Calculated properties

| crystal | symmetry | case | theory | remark | result | lab value |
|---|---|---|---|---|---|---|
| Na3Au2I | P4/mmm | - | DFT (PBEsol) | - | volume 24.3 Å³ per atom | - |
| AlP (aluminum phosphide) | I4mm, no. 107 | - | hybrid DFT (HSE06) | - | computed band gap 0.00 eV | AlP (F-43m): band gap 2.45 eV (300 K, indirect) |
| Ca2GaNiPt | Imm2, no. 44 | - | hybrid DFT (HSE06) | - | volume 20.5 Å³ per atom | - |
| GaAs (gallium arsenide) | P42/mnm, no. 136 | - | PET-OMat-S (machine-learned potential) | - | lowest optical phonon at the zone centre (negative if imaginary) 24.24 cm⁻¹ | - |
| Cu2O2Sr | I41/amd, no. 141 | +0.5% (001) biaxial strain | DFT (r2SCAN) | - | computed band gap 2.17 eV | Cu2O2Sr (I41/amd): optical gap 3.34 eV (at an unstated temperature, by spectroscopic ellipsometry, on a polycrystal) |
| F6NO2Ru | Cmmm, no. 65 | under an applied pressure of 4.5 GPa | r²SCANh | - | computed band gap 3.04 eV | - |
| OsO4 | I-42m | at 4 GPa | r²SCAN+D3(BJ) | - | lowest optical phonon at the zone centre (negative if imaginary) 161.4 cm⁻¹ | - |
| MgCdO2 | R3m | - | hybrid DFT (HSE06) | - | computed smallest direct gap 2.156 eV | - |
| InSb2Sn | R-3m, no. 166 | - | LAK | - | energy of formation 0.06 eV per atom | - |
| C2GePb3 | Imm2, no. 44 | - | hybrid DFT (HSE06) | - | volume 22.1 Å³ per atom | - |
| Al3AsInP2Sb | Amm2, no. 38 | under an applied pressure of 3 GPa | DFT (PBEsol) | - | volume 23.3 Å³ per atom | - |
| NiZnTe | F-43m | - | DFT (PBEsol) | without LO-TO splitting | top optical phonon 170 cm⁻¹ | - |
| LuNaO6Sb2 | R3, no. 146 | - | DFT (r2SCAN) | - | lowest optical phonon at the zone centre (negative if imaginary) 96.37 cm⁻¹; mean electronic relative permittivity 4.151; long-wavelength refractive index (mean over directions) 2.038 | - |
| MgSSeZn | P63mc, no. 186 | - | MVS | - | computed smallest direct gap 3.396 eV | - |
| Pd6AgAu3In2 | Cm | - | HISS | - | computed band gap 0.00 eV | - |
| Co2N (dicobalt nitride) | Pnnm, no. 58 | +1.6% (001) biaxial strain | PET-OMAD-S (machine-learned potential) | without LO-TO splitting | top optical phonon 617 cm⁻¹ | - |
| Ca8CdPd3 | P422, no. 89 | - | hybrid DFT (HSE06) | - | volume 29.7 Å³ per atom | - |
| MoPt5 | Cmmm, no. 65 | - | DFT (r2SCAN) | - | volume 15.3 Å³ per atom | - |
| Mg4SSe4Sn | R3m, no. 160 | - | DFT (PBEsol) | - | hole mass (harmonic mean over directions) 0.638 m_e | - |
| LaN (lanthanum nitride) | P63/mmc, no. 194 | - | optB88-vdW | - | energy of formation -1.32 eV per atom | LaN (Fm-3m): formation enthalpy -1.56 eV/atom (298 K) |
| ClCuK2 | Cmcm, no. 63 | at the lattice parameters of K2CuBr | hybrid DFT (HSE06) | - | computed band gap 0.00 eV | - |
| MnSiAl | P42/mmc | - | SevenNet-l3i5 (machine-learned potential) | - | volume 14.9 Å³ per atom | - |
| Nb3V3Ir2 | R32 | - | PET-MAD-S 1.6 (machine-learned potential) | - | highest zone-centre vibration of the computed cell 315.7 cm⁻¹; energy of mixing from Nb3Ir and V3Ir in the Pm-3n structure 48.70 meV/atom | - |
| ordered YSi1.5Ge0.5 | C2221, no. 20 | - | rev-vdW-DF2 | - | computed band gap 0.00 eV | - |
| MgNb2S6 | C2/m | on the lattice of MgV2S6 | DFT (r2SCAN) | - | static permittivity 14.8 | - |
| Ag3Cu | Pmm2, no. 25 | - | DFT (PBEsol) | - | bulk modulus 126 GPa | - |
| GeHfMo | Pnma, no. 62 | (100)-plane biaxial strain: +4.5%, cell clamped out of plane | SevenNet-l3i5 (machine-learned potential) | - | lowest optical phonon at the zone centre (negative if imaginary) 60.63 cm⁻¹ | - |
| RbNa2CuS2 | I4/mmm | - | DFT (r2SCAN) | - | lattice constant a 4.842 Å; lattice constant c 13.81 Å; density 2.659 g/cm³; mean distance to the nearest neighbour 2.545 Å; mean distance from Rb to its 4 nearest neighbours 3.424 Å | - |
| Ca2Y2AgAuTe6 | Amm2 | +2% biaxial strain in the (001) plane | DFT (PBEsol) | - | energy relative to the unstrained cell 4.998 meV/atom; mean in-plane stress, positive in tension 1.386 GPa | - |
| Al2PtYZn | I4mm, no. 107 | - | DFT (PBEsol) | - | density of states within about 0.2 eV of the Fermi level 0.492 states/eV per atom; shear modulus (Hill average) 38.69 GPa; Young's modulus (Hill average) 103.5 GPa; elastic constant C11 141.3 GPa; elastic constant C12 74.92 GPa; elastic constant C13 93.74 GPa | - |
| Br6CdCsSc | P312, no. 149 | - | DFT (PBEsol) | - | bulk modulus 14 GPa | - |
| Br3HgLi | C2/m, no. 12 | +1% (001) biaxial strain | HSE06+D3(BJ) | without LO-TO splitting | top optical phonon 290 cm⁻¹ | - |